compound	symmetry	case	observed	theory	remark	result
CsBaP (cesium barium phosphide)	P4/nmm	-	-	r2SCAN meta-GGA	-	electron effective mass m* 0.34 m₀
intermetallic SrPb2Bi	P4/mmm	(110)-plane biaxial strain: +1.6%, cell clamped out of plane	-	vdW-DF-C09	doubtful: the differences between the cells may be largely numerical noise or rounding	softest optical mode frequency at q = 0 (negative if unstable) 38.79 cm^-1
Sr2CuO3 (strontium copper oxide)	Immm	-	-	HSE12	-	softest optical mode frequency at q = 0 (negative if unstable) 118.3 cm^-1
intermetallic Sc4Au3In	R-3m	-	-	HSE06 hybrid DFT	-	softest optical mode frequency at q = 0 (negative if unstable) 19.72 cm^-1
BC8 Si	-	uniaxially strained by -1.5% along [001]	unstrained Si (Ia-3): volume 18.26 Å³/atom (diffraction)	GFN1-xTB (tight binding)	-	volume per atom 20.0 A^3/atom
Zr2N (zirconium nitride)	P-3m1	-	-	PET-OMat-S (machine-learned potential)	-	softest optical mode frequency at q = 0 (negative if unstable) 143.3 cm^-1
KNaTiWN4	I-4	-	-	DFT (PBEsol)	-	v_t (polycrystal) 2.569 km/s; Θ_D (elastic) 338.7 K
Zr3Te4Se2	Cm	-	-	MN15-L	-	density of electronic states g(E) within roughly 0.4 eV on either side of the Fermi level 0.228 states/eV per atom
BaLaZn2Sn2	P-3m1	on the lattice of BaSrZn2Sn2	-	DFT (PBEsol)	-	density of electronic states g(E) within roughly 0.2 eV on either side of the Fermi level 0.508 states/eV per atom; ħω_p (directional average) 2.319 eV; bare in-plane plasma frequency ω_p,ab 2.783 eV; ρ × λ (directional average) 31.17 10⁻¹⁶ Ω m²; basal-plane resistivity scaling figure of merit (ρ_0λ) 21.58 10⁻¹⁶ Ω m²
TeAsI	P3m1	-	-	TASK	-	electron effective mass m* 0.81 m₀
Cd4Hg3S6Se	R3m	P = 2 GPa	-	r2SCAN meta-GGA	without LO-TO splitting	highest phonon wavenumber at q = 0 (without LO–TO splitting) 304 cm^-1
intermetallic LaScGa2	Cmmm	-	-	PET-MAD-S 1.6 (machine-learned potential)	-	volume per atom 22.4 A^3/atom
intermetallic ZrNiCuAl	F-43m	(001) in-plane biaxial strain of +1.5%	-	MACE-MPA-0 (machine-learned potential)	-	softest optical mode frequency at q = 0 (negative if unstable) 116.4 cm^-1
Zn5CdTe6 (zinc cadmium telluride)	P31m	-	-	PET-OMAD-S (machine-learned potential)	-	volume per atom 29.0 A^3/atom
Hg4SSe2Te	Pmm2	-	-	Stillinger-Weber (force field)	-	G_VRH 18.12 GPa; Young's modulus (Voigt–Reuss–Hill average) 48.70 GPa; VRH Poisson's ratio 0.344; longitudinal sound speed in the polycrystalline material 3.061 km/s; v_t (polycrystal) 1.493 km/s; Θ_D (elastic) 163.3 K
HgPbSn2S3Se	Pm	-	-	DFT-LDA	-	formation energy from the elements -0.39 eV per atom